## iron oxychloride in Pmmn, on the r2SCAN+U+rVV10 structure
PBE0 results
calculated band gap: 3.68 eV
experimental value: band gap 1.9 eV

## NaYbS$_2$ in R-3m
revPBE results
V/N: 23.4 Å^3/atom
experimental value: volume 21.68 Å³/atom (293 K, diffraction)

## ZrSeS in P3m1
r2SCAN-L results
unit cell dimension a: 3.742 Å
c-axis length: 6.234 Å

## CsCl-type NiGa
revPBE+D3 results
unit cell dimension a: 2.868 Å
experimental value: a = 2.88 Å (CsCl type)

## half-Heusler titanium cobalt antimonide
BEEF-vdW results
second-order elastic constant C$_{33}$: 252 GPa
second-order elastic constant C$_{44}$: 67.3 GPa
second-order elastic constant C$_{66}$: 67.3 GPa

## B1 lead telluride
PBE results
remark: of the electrons alone, at long wavelengths
refractive index n: 5.15
Δn: 0.000
experimental value: refractive index 5.8

## vysotskite (palladium sulfide) in P4$_2$/m
B3LYP results
calculated band gap: 1.16 eV
experimental value: band gap 1.6 eV (approximate, n-type)

## Cs$_2$W$_3$O$_9$(TeO$_3$) in P6$_3$
optB86b-vdW, Reuss's bound, as under hydrostatic pressure results
bulk modulus: 49 GPa

## hexagonal Mn5Si3 in P63/mcm
PBE results
local spin moment on Mn: 2.62 Bohr magnetons
experimental value: ordered moment 2.3 μB (for Mn, the largest of the sites' moments)

## thulium phosphate in I4$_1$/amd
r2SCAN+rVV10 results
bulk modulus: 171 GPa
experimental value: bulk modulus 144 GPa (zircon, 300 K, high-pressure XRD)

## weissbergite (thallium antimony sulfide) in P-1, on the r2SCAN+rVV10 structure
an optimally tuned hybrid with spin-orbit coupling results
calculated band gap: 1.90 eV
experimental value: band gap 1.67 eV (direct)

## Co$_2$Al$_5$ in P6$_3$/mmc
r2SCAN+D3 results
unit cell dimension a: 7.572 Å
c-axis length: 7.482 Å
experimental value: a = 7.656, c = 7.593 Å (D8_11)

## ε-iron monosilicide in P2$_1$3
LDA results
compressional wave velocity v$_p$: 8.31 km s⁻¹
transverse acoustic velocity: 4.86 km s⁻¹
Debye temperature: 733 K
experimental value: Debye temperature 494 K (epsilon, from Mössbauer f-factor, 300-850 K, Mössbauer spectroscopy)

## orthorhombic perovskite strontium zirconate in Pnma
LDA results
V/N: 13.3 Å^3/atom
experimental value: volume 13.79 Å³/atom (diffraction)

## cubic Laves phase lanthanum dialuminide
PBEsol results
unit cell dimension a: 8.060 Å
experimental value: a = 8.18 Å (C15 (Cu2Mg type), diffraction)

## CdI2-type cobalt(II) bromide
r2SCAN+D3 results
remark: D3 may have made this false
local spin moment on Co: 2.58 Bohr magnetons
experimental value: ordered moment 2.86 μB (for Co, 4.2 K)

## barium azide in P2$_1$/m
r2SCAN0 results
calculated direct band gap: 6.14 eV

## CdI2-type MgI2 in P-3m1
r2SCAN+rVV10 results
cohesive energy: 2.80 eV atom⁻¹
experimental value: cohesive energy 2.52 eV per atom (heats of formation)

## K$_3$Cu$_3$Th$_2$S$_7$ in Cmcm
r2SCAN+D4 results
unit cell dimension a: 4.041 Å
unit-cell parameter b: 14.015 Å
c-axis length: 24.624 Å

## zinc blende copper(I) chloride in F-43m
r2SCAN+D3 results
bulk modulus: 60 GPa
experimental value: bulk modulus 39.3 GPa (sphalerite)

## perovskite barium zirconium sulfide, on the r2SCAN+rVV10 structure
CAM-B3LYP results
calculated direct band gap: 4.40 eV
experimental value: band gap 1.92 eV (single crystal, 295 K, band-to-band photoluminescence)

## δ-titanium hydride
optB86b-vdW results
unit cell dimension a: 4.402 Å
experimental value: a = 4.46 Å (γ, face-centred cubic)

## alpha-NbO2 in I41/a
r2SCAN+D3 results
static dielectric constant: 31.4
experimental value: static permittivity 28 (low-temperature phase (distorted rutile), in the basal plane, 298 K, IR reflectance oscillator fit)

## lanthanum sulfide in Pnma
vdW-DF3-opt2 results
compressional wave velocity v$_p$: 4.97 km s⁻¹
transverse acoustic velocity: 2.70 km s⁻¹
Debye temperature: 308 K
experimental value: Debye temperature 317 K (α)

## pyrite cobalt disulfide
rVV10 results
local spin moment on Co: 0.92 Bohr magnetons
experimental value: ordered moment 0.882 μB (pyrite type, single crystal, for Co, 20 K, unpolarised neutron diffraction)

## HfAu$_2$ in I4/mmm
vdW-DF2 results
net spin moment: 0.00 Bohr magnetons per atom

## beryllium bromide in Ibam
PBE+D3 results
unit cell dimension a: 5.522 Å
unit-cell parameter b: 10.447 Å
c-axis length: 5.501 Å
experimental value: a = 5.569, b = 10.405, c = 5.543 Å (diffraction, on the paper's own axes)

## YAu3 in Pmmn
BLYP results
unit cell dimension a: 5.144 Å
unit-cell parameter b: 6.572 Å
c-axis length: 5.169 Å

## diaspore (aluminum oxyhydroxide) in Pnma
optB86b-vdW results
V/N: 7.4 Å^3/atom
experimental value: volume 7.38 Å³/atom (diffraction)

## Fe3Al2Si3O12 in Ia-3d
rev-vdW-DF2 results
local spin moment on Fe: 3.45 Bohr magnetons

## OsAl2 in I4/mmm
HSE06 results
V/N: 13.7 Å^3/atom

## mercury chromium sulfide in Fd-3m
optB88-vdW results
remark: the same as without the splitting, since it is a metal in optB88-vdW
highest Γ-point phonon frequency including LO-TO splitting: 370 cm-1